Simulation summary

formula, space group, case, functional, cell volume per atom [Å³ per atom], lab value
Heusler FeCo₂Ga, -, (001)-plane biaxial strain: +1.6%, HSE06, 12.3, unstrained FeCo2Ga (Fm-3m): volume 11.80 Å³/atom (diffraction)
L12 ZrPt3, Pm-3m, +0.75% biaxial strain in the (001) plane, r2SCAN, 16.4, unstrained ZrPt3 (Pm-3m): volume 15.88 Å³/atom (diffraction)
Cs₂ScCl₅, P4/mmm, -, WC, 34.3, -
Mg₂Ge₄Te₃Se₃, Cm, -, r2SCAN, 25.2, -
SnSiS2Te2, P21, -, r2SCAN+rVV10, 31.7, -
Ba₂In₆BiSb, Amm2, -, r2SCAN, 32.7, -
InGa₃PSb₃, Pmm2, -, PBEsol, 27.6, -
RbNa₂H₂F, I4/mmm, -, optB88-vdW, 17.5, -
YCu₂P₂, P3̄m1, -, PET-MAD-S 1.6 (machine-learned potential), 16.9, -
Sc4B2SbTe, P-6m2, -, SevenNet-0 (machine-learned potential), 19.7, -
CaZrN₂, R3̄m, at a pressure of 4 GPa, PBEsol, 12.7, -
antiperovskite Ca₃SnO, -, uniaxial [111] strain of -1.5%, CHGNet 0.3.0 (machine-learned potential), 22.9, unstrained Ca3SnO (Pm-3m): volume 22.59 Å³/atom (diffraction)
Sr₂GaO₃H, I4mm, -, r2SCAN, 13.6, -
Ta3Nb3As3Sb2P, C2, -0.75% biaxial strain in the (001) plane, r2SCAN, 18.2, -
NiPt₂Au₉, C2/m, -, EAM (force field), 16.1, -
CaCdF₂Cl₂, P2/m, -, rVV10, 19.9, -
SrLaAgSeTe₂, Cmcm, -, r2SCAN, 31.0, -
Ag2AuTlTiTe4, P-42m, -, HSE12, 33.8, -
W6MoSn, Pm-3, -, MS1, 16.3, -
Ba₂Sb₂O₅, P2₁/c, -, LDA, 16.7, -
Hf₃ZnAl₂, P4/mmm, -, r2SCAN+rVV10+SOC, 18.1, -
Be₂Mg₃Se₅, R3m, -, HSE06, 22.4, -
YbNi₄Cd, F4̄3m, (111)-plane biaxial strain: -3%, SevenNet-0 (machine-learned potential), 13.5, -
Pb₈Si₇C, R3m, -, r2SCAN, 28.4, -
Ga, P1̄, -, SG4, 17.8, "Ga (Cmcm): volume 18.63 Å³/atom (220 K, diffraction)"
GaAl2BSb4, Pmm2, -, r2SCAN, 26.3, -
BaSrTe2, R3m, -, PET-MAD-S 1.6 (machine-learned potential), 40.6, -
beta-BeO, -, uniaxial [110] strain of +1%, r2SCAN, 7.2, unstrained BeO (P42/mnm): volume 6.97 Å³/atom (diffraction)
Cu₂CdGeSSe₃, Cm, -, PET-MAD-S 1.6 (machine-learned potential), 22.2, -
Si₂CGe, P6₃mc, (0001)-plane biaxial strain: -2.25%, r2SCAN, 14.7, -
CsAg₃Br₄, Pm3̄m, -, PET-OMAD-S (machine-learned potential), 29.2, -
L12 Ni3Fe, Pm-3m, -, HSE06, 11.3, volume 11.14 Å³/atom (diffraction)